Computed values

Ti3IrC2 in #194; r2SCAN meta-GGA; volume 11.9 Å³ per atom
RbAgPdF6 in F-43m; r2SCAN+rVV10; volume 16.6 Å³ per atom
Zr6Ag5 in #139; r2SCAN meta-GGA; shear modulus G 38 GPa; Young's modulus of elasticity 101 GPa
sodium metavanadate in #15; r2SCAN meta-GGA; volume 11.7 Å³ per atom; vs experiment: NaVO3 (Cc): volume 13.74 Å³/atom (diffraction)
KPdAlBr6 in #11; r2SCAN+rVV10; magnetic moment 0.00 μB/atom
wurtzite manganese(II) oxide; PBE+U; volume 13.9 Å³ per atom; vs experiment: volume 13.26 Å³/atom (diffraction)
tantalum tetratelluride in #124; r2SCAN meta-GGA; volume 30.3 Å³ per atom; vs experiment: TaTe4 (P4cc): volume 28.89 Å³/atom (diffraction)
Sm3CBi in #221; DFT (PBEsol); f → unoccupied band transition energy within Hubbard-I 5.4 eV
ZrTaRu2 in #225, non-spin-polarized; DFT (PBE); shear modulus G 51 GPa; Young's modulus of elasticity 142 GPa
DyAgSb2 in P4/nmm; r2SCAN meta-GGA; volume 24.5 Å³ per atom; vs experiment: volume 23.78 Å³/atom (diffraction)
Cd3BeS4 in #121; PBEsol, at 300 K with vibrations; vibrationally corrected PBEsol equilibrium volume at 300 K 21.66 Å³ per atom
BaC2O4·H2O in #12; r2SCAN+rVV10; computed electronic band gap 3.52 eV
C4H2S4 in #1; HSE06 hybrid DFT; computed Eg^dir 1.42 eV
Ba4Fe3TiO12 in #8; r2SCAN meta-GGA; mass density 6.02 g/cc; decomposition energy (negative if stable) 3 meV per atom; E_coh per atom 5.59 eV per atom
V11Ga2Al3 in #115; DFT (PBE); formation energy per atom -0.18 eV per atom
lead(II) oxide in #198; r2SCAN+rVV10; bulk modulus B 38 GPa; vs experiment: PbO (phase not stated): bulk modulus 23.1 GPa
Ni4N in Pm-3m; DFT (PBEsol); magnetic moment 0.27 μB/atom
YTiGe in #129; r2SCAN+rVV10; computed electronic band gap 0.00 eV
W6FeP2 in P-4m2, no spin; r2SCAN meta-GGA; mass density 15.42 g/cc; E_coh per atom 6.69 eV per atom; density of states at the Fermi energy 0.43 per eV per atom
CsTaTeO6 in Imma; r2SCAN meta-GGA; mass density 6.49 g/cc; E_coh per atom 5.28 eV per atom
K2PtO3 in C2/m; DFT (PBE); formation energy per atom -0.95 eV per atom
LiCo5 in #65; r2SCAN meta-GGA; largest site-resolved magnetic moment 2.05 μB; Js 1.66 T; unsigned degree of spin polarisation at EF 66 %; E(lowest non-FM order) − E(FM) 175 meV per magnetic atom
CsCl-type TmAu in Pm-3m; DFT (PBEsol) (remark: 4f moments left out); magnetic moment 0.00 μB/atom
FeNiP in #189; r2SCAN meta-GGA; mass density 7.16 g/cc; decomposition energy (negative if stable) 8 meV per atom; E_coh per atom 4.66 eV per atom; density of states at the Fermi energy 0.42 per eV per atom